| formula | space group | system | functional | atomic volume [Å^3/atom] | experiment |
|---|---|---|---|---|---|
| ε-FeSi | P2₁3, No. 198 | +2% (001) biaxial strain | PBEsol | 11.0 | - |
| Cd2CuZnO4 | P-42m | - | LDA+U | 12.4 | - |
| Ba3 Cd2 Mg1 O6 | C2, No. 5 | - | r2SCAN | 18.6 | - |
| Ag1 Cd1 Na1 Si1 Te4 | I4̄, No. 82 | - | HSE06 | 33.4 | - |
| L12 MnPt₃ | Pm3̄m, No. 221 | +0.8% (110) biaxial strain | PBEsol | 14.7 | unstrained MnPt3 (Pm-3m): volume = 14.83 Å³/atom (diffraction) |
| InVO₄-V | - | -1.5% (001) biaxial strain | MACE-MPA-0 (machine-learned potential) | 11.3 | unstrained InVO4 (Cmcm): volume = 13.53 Å³/atom (diffraction) |
| Cl2 Cs2 F4 Pt1 | I4/mmm, No. 139 | uniaxially strained by +1% along [001] | PBEsol | 23.0 | - |
| N4 Zn1 Zr3 | I4/mmm, No. 139 | - | MACE-MPA-0 (machine-learned potential) | 11.7 | - |
| C1 Ge2 Sn3 | I4̄m2, No. 119 | uniaxially strained by -1% along [001] | r2SCAN | 24.0 | - |
| BaGeF4 | Amm2 | - | PET-MAD-S 1.6 (machine-learned potential) | 18.1 | - |
| chalcostibite CuSbS₂ | - | - | optB88-vdW | 21.6 | volume = 20.70 Å³/atom (diffraction) |
| Ti1 W2 | Fd3̄m, No. 227 | - | PBEsol | 16.9 | - |
| Ge1 La1 Mo1 O8 Y1 | I4̄, No. 82 | - | PBEsol | 12.6 | - |
| Ga2 In2 P1 Sb3 | P3m1, No. 156 | uniaxially strained by -0.8% along [0001] | PET-OMAD-S (machine-learned potential) | 29.2 | - |
| Co1 Cu2 | P6̄2m, No. 189 | - | HISS | 12.5 | - |
| Cu1 Ga1 Zn2 | P6₃/mmc, No. 194 | - | PBEsol | 14.3 | - |
| Ba2Ni | R-3m | - | HSE06 | 43.8 | - |
| C1 Cu1 N2 | Cmcm, No. 63 | - | PBEsol | 9.9 | volume = 10.86 Å³/atom (diffraction) |
| Al1 Co2 La2 | Immm, No. 71 | - | HSE06 | 20.5 | - |
| K2TlInCl8 | I-4 | - | PBEsol | 29.9 | - |
| Hg1 Pb3 Te4 | R3m, No. 160 | - | r2SCAN | 43.7 | - |
| Cd2 Cu1 Ti6 | Fmmm, No. 69 | - | r2SCAN | 17.2 | - |
| Al1 Ga1 In4 N6 | Pm, No. 6 | uniaxially strained by -1% along [100] | GFN1-xTB (tight binding) | 15.5 | - |
| Cu4 Nb1 Pt1 | F4̄3m, No. 216 | - | WC | 12.7 | - |
| Cu1 P1 Se1 | Pmn2₁, No. 31 | - | HSE06 | 17.9 | - |
| Zr2SiGeO8 | I-4m2 | +1% biaxial strain in the (110) plane | PBEsol | 11.4 | - |
| Au1 Nb1 | P2₁/m, No. 11 | - | HSE06 | 17.6 | - |
| C1 Ge1 Si6 | R3m, No. 160 | uniaxially strained by +1.6% along [11̄00] | HSEsol | 17.9 | - |
| Pd1 Pt3 Zn4 | P4/mmm, No. 123 | - | LDA | 13.6 | - |
| K2AuP | Cmcm | - | PET-OMAD-S (machine-learned potential) | 27.2 | volume = 27.90 Å³/atom (diffraction) |
| Ba2 Br1 C1 Cl1 N2 | Cm, No. 8 | - | PBEsol | 24.9 | - |
| ordered Cd₀.₇₅Hg₀.₂₅O | Pm3̄m, No. 221 | - | optB86b-vdW | 13.6 | - |